[r2SCAN+SOC] Zr₃Sb₄ (space group I4/mmm) (remark: doubtful: it includes the strain energy of another functional's geometry): formation energy = -0.63 eV per atom
[r2SCAN+rVV10] TaRh (space group Pmma) (remark: doubtful: it includes the strain energy of another functional's geometry): formation energy = -0.49 eV per atom
[HSE06] BaAgBiTe₃ (space group P2₁/m): formation energy = -0.84 eV per atom
[GGA-PBEsol] Sc2In2TeSe3 (space group R3m): formation energy = -1.08 eV per atom
[PET-OMat-S (machine-learned potential)] YRuSn₂ (space group Cmcm): formation energy = -0.51 eV per atom
[r2SCAN-L] FeAl₃ (space group P4₂/mnm) (remark: doubtful: it includes the strain energy of another functional's geometry): formation energy = -0.30 eV per atom; vs observed: FeAl3 (C2/m): formation enthalpy -105 kJ/mol (298 K)
[r2SCAN-L] Y₂NiPdAs₂ (space group Pmc2₁) (remark: doubtful: it includes the strain energy of another functional's geometry): formation energy = -1.14 eV per atom
[BEEF-vdW] Ti₅NbCo₄ (space group P4/mmm) (remark: doubtful: it includes the strain energy of another functional's geometry): formation energy = -0.30 eV per atom
[HSE06] Mg₃HfNi₄ (space group P4/mmm) (remark: doubtful: it includes the strain energy of another functional's geometry): formation energy = -0.22 eV per atom
[PET-MAD-S 1.6 (machine-learned potential)] FrNa₂Li₃P₂ (space group R3̄m): formation energy = -0.47 eV per atom
[vdW-DF2] SrMgAl₂Si₂ (space group P3̄m1): formation energy = -0.17 eV per atom
[r²SCAN] Pd₂Te₃ (space group R3̄): formation energy = -0.33 eV per atom
[GGA-PBEsol] Au₄Ag₃In₂ (space group C2/m): formation energy = -0.13 eV per atom
[GGA-PBEsol] Ti₄Tl₃InSn₄ (space group Cm): formation energy = -0.10 eV per atom
[r²SCAN] FrLiPo (space group P4/nmm): formation energy = -1.07 eV per atom
[PET-OMAD-S+D3(BJ) (machine-learned potential)] Zr2Sn2SSe7 (space group P3m1): formation energy = -0.86 eV per atom
[HSE06] FeIr₂Pd (space group R3m) (remark: doubtful: it includes the strain energy of another functional's geometry): formation energy = 0.03 eV per atom
[BEEF-vdW] FeCoPt₂ (space group I4/mmm) (remark: doubtful: it includes the strain energy of another functional's geometry): formation energy = -0.15 eV per atom
[r2SCAN+SOC] La8GeSe4S3 (space group R-3m): formation energy = -2.21 eV per atom
[rMS-RPBEl] Ba₃ZrRu₂O₉ (space group P6₃/mmc) (remark: doubtful: it includes the strain energy of another functional's geometry): formation energy = -2.17 eV per atom
[MACE-MPA-0 (machine-learned potential)] Pd₂In₃ (space group P3̄m1): formation energy = -0.48 eV per atom; vs observed: formation enthalpy -285 kJ/mol (at 300 K, by direct drop calorimetry)
[HSE06] double perovskite Sr₂IrCuO₆ (remark: not the ground state; doubtful: it includes the strain energy of another functional's geometry): formation energy = -1.60 eV per atom
[r²SCAN] Hf2PdGe2 (space group P4/mbm): formation energy = -0.71 eV per atom
[GGA-PBEsol] Rh₆Mg₄InGa (space group I4/mmm): formation energy = -0.49 eV per atom